Calculated properties

With r²SCAN, we obtain for GeSeS [No. 24] a bulk modulus B of 22 GPa. Calculations on Sr4AlSn5O16 [No. 8] with r²SCAN yield a bulk modulus B of 99 GPa. Calculations on Zr6FeAl2 [No. 189] with PBEsol yield a bulk modulus B of 111 GPa. With r2SCAN+rVV10, we obtain for BiTeS [No. 14] a bulk modulus B of 29 GPa. With r²SCAN, we obtain for NiCo3Sb3S5 [No. 146] a bulk modulus B of 103 GPa. With r²SCAN, we obtain for TiNiIr2 [No. 123] a bulk modulus B of 281 GPa. With r²SCAN, we obtain for Sr3Ga2O6 [I4/mmm] a bulk modulus B of 126 GPa. Calculations on double perovskite barium indium niobate with r²SCAN yield a bulk modulus B of 157 GPa. Calculations on Hf2ReB2 [No. 127] with r²SCAN yield a bulk modulus B of 242 GPa. Calculations on Pd2Te3 [No. 166] with r²SCAN yield a bulk modulus B of 56 GPa. With r2SCAN+rVV10, we obtain for sulfuryl fluoride (SO2F2) [No. 92] a bulk modulus B of 11 GPa. Calculations on SrRu2As2 [No. 139] with r²SCAN yield a bulk modulus B of 84 GPa. With r2SCAN+rVV10, we obtain for Th2N2Te [No. 139] a bulk modulus B of 88 GPa. Calculations on Ba3MgTa2O9 [P-3m1] with r²SCAN yield a bulk modulus B of 146 GPa. With r²SCAN, we obtain for Nb2Au [No. 139] a bulk modulus B of 188 GPa. Calculations on NaI3O8 [No. 81] with r²SCAN yield a bulk modulus B of 19 GPa. With r2SCAN+U, we obtain for Ca3CdFe12Ti16O48 [No. 146] a bulk modulus B of 207 GPa. With r2SCAN+rVV10, we obtain for ordered Hg0.25Zn0.75Se [No. 31] a bulk modulus B of 64 GPa. With r²SCAN, we obtain for Y2Ag7 [No. 63] a bulk modulus B of 90 GPa. Calculations on NdTe [Fm-3m] with r²SCAN yield a bulk modulus B of 63 GPa. Calculations on cubic zirconium vanadate [No. 205] with r²SCAN yield a bulk modulus B of 77 GPa. As measured, it has a bulk modulus of 17 GPa (high-pressure synchrotron X-ray powder diffraction). Calculations on PbMg24Ni7O32 [Pm-3m] with r2SCAN+U yield a bulk modulus B of 170 GPa. Calculations on CuC6N4H6 [No. 14] with r2SCAN+rVV10 yield a bulk modulus B of 19 GPa. With r2SCAN+U, we obtain for CoAl7W8O32 [No. 8] a bulk modulus B of 265 GPa. Calculations on SrGe3 [I4/mmm] with r²SCAN yield a bulk modulus B of 50 GPa. With r²SCAN, we obtain for SrZn2O3 [No. 31] a bulk modulus B of 111 GPa. With r²SCAN, we obtain for W2AlSi3 [P4mm] a bulk modulus B of 217 GPa. With r²SCAN, we obtain for yttrium disilicide (YSi2) [No. 139] a bulk modulus B of 88 GPa. With r²SCAN, we obtain for Mg3Pt2Ga [No. 227] a bulk modulus B of 106 GPa. Calculations on Ti3Tc2Pd [No. 123] with r²SCAN yield a bulk modulus B of 195 GPa. Calculations on Hg8Cd3TaTe8S4 [No. 8] with r2SCAN+rVV10 yield a bulk modulus B of 43 GPa. Calculations on Fe5Ni7 [P4/mmm] with r²SCAN yield a bulk modulus B of 201 GPa.